Compound & Symmetry & Case & Theory & Remark & Result & experiment \\
\hline
ordered Mg0.5Zn0.5O & P4/mmm, No. 123 & (100) plane strained biaxially by -0.75% & revPBE+D3(BJ) & - & calculated smallest direct gap 2.929 eV & Mg0.5Zn0.5O (alloy, P63mc): band gap 4.5 eV (film) \\
GeIn2S2Te2 & I-4m2, No. 119 & constrained to the GeBi2S2Te2 lattice & DFT (PBE) & doubtful & density of states within about 0.2 eV of the Fermi level 0.446 states/eV per atom & - \\